{"formula": "iridium triarsenide (IrAs3)", "sg": "Im-3", "xc": "vdW-DF-cx", "K0 [GPa]": 141, "observed": "bulk modulus 150 GPa (skutterudite)"}
{"formula": "delafossite CoPdO2", "sg": "R-3m", "xc": "PBEsol", "unit-cell parameter a [Å]": 2.815, "cell parameter along the c axis [Å]": 17.620, "observed": "a = 2.83, c = 17.745 Å (3R delafossite, powder X-ray diffraction)"}
{"formula": "Gd-211 (Gd211)", "xc": "revPBE+D3", "remark": "of the electrons alone, at long wavelengths", "refr. index": 2.59, "optical anisotropy Δn": 0.481}
{"formula": "lanthanum rhodate (LaRhO3)", "sg": "Pnma", "xc": "LAK", "unit-cell parameter a [Å]": 5.824, "b-axis lattice constant [Å]": 8.007, "cell parameter along the c axis [Å]": 5.602, "observed": "a = 3.94 Å (perovskite type, on the paper's own axes)"}